Calculated properties

Formula & Symmetry & Case & Method & Result & experimental value \\
\hline
ZnGeN$_{2}$ & No. 166 & - & DFT-PBEsol & elastic stiffness constant C$_{13}$ 94.14 GPa; elastic stiffness constant C$_{33}$ 419.9 GPa; elastic stiffness constant C$_{44}$ 54.47 GPa; ν (Hill average) 0.297; v$_{L}$ (polycrystal) 6.950 km s⁻¹; shear sound speed (polycrystalline) 3.732 km s⁻¹ & - \\
2H-SnS2 & P-3m1 & -0.5% biaxial strain in the (0001) plane & PBE+D3(BJ) & elastic stiffness constant C$_{13}$ 13.67 GPa; elastic stiffness constant C$_{33}$ 30.49 GPa; elastic stiffness constant C$_{44}$ 10.76 GPa; ν (Hill average) 0.237 & unstrained SnS2 (2H (also labelled 1T), trigonal berndtite, P-3m1): C33 = 39 GPa (single crystal, 295 K, rho*v_L^2 from time-domain Brillouin scattering velocity) \\